DFT results

Formula  Symmetry  Case  Theory  Remark  Result  expt.
TiGeO4  P21212  -  PBEsol  -  average volume per atom 10 Å³ per atom  -
InS  R-3m  biaxially strained by -1% in the (0001) plane  PET-OMAD-S+D3(BJ) (machine-learned potential)  -  average volume per atom 24 Å³ per atom  unstrained InS (Pnnm): volume = 23.29 Å³/atom (diffraction)
B3Sb2P  Cmc21  -  optB88-vdW  -  mixing enthalpy with respect to P63mc BP and P63mc BSb 46.64 meV/atom  -
Ti2AlC  R-3m  biaxially strained by -0.5% in the (11-20) plane  r2SCAN  without LO-TO splitting  ω_max(Γ) 659 1/cm  -
CsLaTe2  R3m  -  HSE06  -  calculated direct band gap 2.837 eV; reciprocal of the direction-averaged inverse hole effective mass 0.561 m₀  -
eta-Hf3N2  -  at 4.5 gigapascals  PET-MAD-S 1.6 (machine-learned potential)  without LO-TO splitting  ω_max(Γ) 527 1/cm  -
LiCuAl2O4  R-3m  superlattice with 1/1 periodicity  MACE-MPA-0 (machine-learned potential)  -  C11 267.5 GPa; C12 83.67 GPa; C13 43.95 GPa; C33 456.9 GPa; C44 -960.9 GPa  -
CaAgAsO4  Cmcm  -  HSE06  -  cell parameter a 5.875 angstrom; unit-cell parameter b 9.436 angstrom; lattice parameter c 7.083 angstrom; density ρ 4.853 g/cm³; mean nearest-neighbor separation 1.864 angstrom  -